DFT results

compound	symmetry	system	method	remark	result	observed
trigonal Y$_{3}$PdAg$_{2}$	#164	-	MACE-MPA-0 (machine-learned potential)	-	bulk modulus B 69 GPa	-
HCoOCl	P63mc	Fe substituting for Co, 12.5% Fe	optPBE-vdW	-	net magnetic moment of the simulation cell (spin only) 25 μB; maximum site-projected spin moment 3.688 μB	-
monoclinic Pd$_{2}$Pt$_{5}$Au$_{3}$Ag	#8	-	LDA	doubtful: it includes the strain energy of another functional's geometry	excess enthalpy over a mechanical mixture of C2/m Pd$_{2}$Au$_{8}$Ag and C2/m Pd$_{2}$Pt$_{8}$Ag 62.24 meV/atom	-
monoclinic Ti$_{2}$VN$_{3}$	#11	(010) slab, 7.4 Å film	optB88-vdW	-	work function 3.38 eV	-
Ir4Sb4TeS3	R3	-	HSEsol	-	computed E$_{gap}$ 1.77 eV	-
monoclinic Cu$_{6}$As$_{2}$PS$_{7}$	#6	far pair	HSE06	-	electronic DOS in a window of about ±0.4 eV centered on the Fermi energy 0.203 states/eV per atom	-
monoclinic LaAsP	#14	(010) slab, 13.4 Å film	r2SCAN+SOC	doubtful: it includes the strain energy of another functional's geometry	γ$_{surf}$ 0.80 J/m²	-
rhombohedral BaBiO$_{3}$ (barium bismuth oxide)	#146	Sn replacing Bi ($\mathrm{Sn_{Bi}}$) (site 2 of 2), 1 in 8	r2SCAN+D3(BJ)-ATM	-	substitutional energy -2.09 eV	-
Ca2SiGeO6	Fm-3m	-	MACE-MPA-0 (machine-learned potential)	-	G$_{VRH}$ 137.9 GPa; Young's modulus (Voigt–Reuss–Hill average) 329.0 GPa; highest Gamma-point phonon wavenumber of the calculated cell 861.7 cm-1; ν$_{H}$ 0.193; v$_{L}$ (polycrystal) 8.901 km/s; polycrystalline transverse sound velocity 5.489 km/s	-
SrAgCu2	R3m	(11-20) surface, 4.3 Å film	PBEsol	-	work function 3.80 eV	-
tetragonal Ca$_{2}$Mg$_{3}$Y	#123	(110) slab, 8.1 Å film	r2SCAN+D3(BJ)	-	electronic DOS in a window of about ±0.2 eV centered on the Fermi energy 1.111 states/eV per atom	-
cubic Fe$_{4}$RhPt	#216	neutral Rh-on-Pt antisite ($\mathrm{Rh_{Pt}}$), 24-atom cell	revTPSS	-	electronic DOS in a window of about ±0.4 eV centered on the Fermi energy 1.101 states/eV per atom; degree of spin polarisation around E$_{F}$ 11.13 %; net magnetic moment of the simulation cell (spin only) 45.83 μB; maximum site-projected spin moment 2.527 μB	-
tetragonal Sr$_{4}$Ca$_{3}$	#139	-	r2SCAN+SOC	-	computed E$_{gap}$ 0.00 eV	-
cubic TiTaW$_{2}$	#216	neutral vacant W site ($\mathrm{Va_{W}}$) (next to 4 Ta and 4 W), 32-atom cell, from the pure elements	HSE06	doubtful: it includes the strain energy of another functional's geometry	energy of formation 3.65 eV	-
orthorhombic Ti$_{5}$Ge$_{2}$Si	#69	As replacing Si ($\mathrm{As_{Si}}$), 1 in 4	r2SCAN	-	unit-cell parameter a 9.338 Å; unit-cell parameter b 9.338 Å; c lattice constant 11.62 Å; avg. dopant–NN distance (10 neighbors) 2.773 Å; relative variation of the volume per atom 0.118 %	-
cubic MgYPt$_{2}$	#225	neutral Y-on-Pt antisite ($\mathrm{Y_{Pt}}$), 32-atom cell, from the pure elements	PET-MAD-S 1.6 (machine-learned potential)	-	energy of formation 2.12 eV	-
Ag2SeO4	Fddd	-	rMS-RPBEl	-	computed direct gap E$_{g}$,dir 1.015 eV	-
triclinic Ni$_{2}$Cu$_{13}$	#2	(100) slab, 8.1 Å film	PBEsol	-	γ$_{surf}$ 2.07 J/m²	-
tetragonal CaLa$_{2}$Bi$_{9}$	#123	neutral B interstitial ($\mathrm{B_{i}}$), 24-atom cell	r2SCAN	-	electronic DOS in a window of about ±0.4 eV centered on the Fermi energy 0.470 states/eV per atom	-
tetragonal Ru$_{2}$ZnAl$_{3}$	#123	(110) slab, 8.8 Å film	LDA	-	work function 4.85 eV	-
tetragonal Sr$_{2}$ZnGa$_{4}$Ge$_{3}$	#115	neutral vacant Ge site ($\mathrm{Va_{Ge}}$) (4-fold site), 40-atom cell, from the pure elements	r2SCAN	-	energy of formation 0.20 eV	-
K2LiAs	Cmcm	neutral As vacancy, 32-atom cell, from the pure elements	r2SCAN+D4	doubtful	energy of formation 3.68 eV	-
fergusonite yttrium orthotantalate	#15	Bi replacing Y ($\mathrm{Bi_{Y}}$), 1 in 8	optB88-vdW	-	computed widest band gap in the vicinity of the Fermi level 3.807 eV; computed E$_{LUMO}$ − E$_{HOMO}$ 3.807 eV	undoped YTaO4 (C2/c): optical gap 5.0 eV (single crystal, absorption edge from Tauc plots of polarized transmittance)
tetragonal TiVZn$_{4}$	#123	-	r2SCAN	-	unit-cell parameter a 2.750 Å; c lattice constant 11.15 Å; density 7.094 g/cm^3; mean NN distance 2.665 Å; minimum nearest-neighbour distance 2.641 Å	-
rhombohedral Cs₂InBiI₆ (cesium indium bismuth iodide)	R3, no. 146	-	PBEsol	-	harmonic average of the effective mass of holes over crystal directions 0.056 m_e	-
hexagonal Sc$_{6}$CrTe$_{2}$	#189	S replacing Te ($\mathrm{S_{Te}}$), 1 in 6	LDA	-	electronic DOS in a window of about ±0.4 eV centered on the Fermi energy 0.840 states/eV per atom	-
NaSr2LaS4	P2/m	neutral Na-on-La antisite, 32-atom cell	MN15	doubtful: the run may have ended in a false, metastable or unconverged electronic or spin state	computed widest band gap in the vicinity of the Fermi level 2.467 eV; net magnetic moment of the simulation cell (spin only) 0.500 μB; maximum site-projected spin moment 0.205 μB	-
chalcopyrite magnesium silicon arsenide	-	-	DD-RSH-CAM	-	computed widest band gap in the vicinity of the Fermi level 1.925 eV; computed E$_{LUMO}$ − E$_{HOMO}$ 1.925 eV	band gap 1.83 eV
GeSi3	P3m1	neutral Ge vacancy (site 2 of 2), 32-atom cell, Ge-rich	PET-OMAD-S (machine-learned potential)	-	energy of formation 3.26 eV	-
Fe5Al8	I-43m	Cr substituting for Fe (13-fold site), 1 in 10	HSE06	-	electronic DOS in a window of about ±0.4 eV centered on the Fermi energy 0.274 states/eV per atom; degree of spin polarisation around E$_{F}$ -0.53 %; maximum site-projected spin moment 3.433 μB	-
monoclinic CuAgZnSiS$_{2}$Te$_{2}$	#5	-	HSE06	-	mean interatomic distance between copper and its 4 nearest neighbouring atoms 2.470 Å; mean interatomic distance between silver and its 4 nearest neighbouring atoms 2.647 Å	-
orthorhombic Ba$_{5}$Se$_{4}$Te	#71	(100) slab, 9.4 Å film	BEEF-vdW	doubtful: it includes the strain energy of another functional's geometry	γ$_{surf}$ 0.62 J/m²	-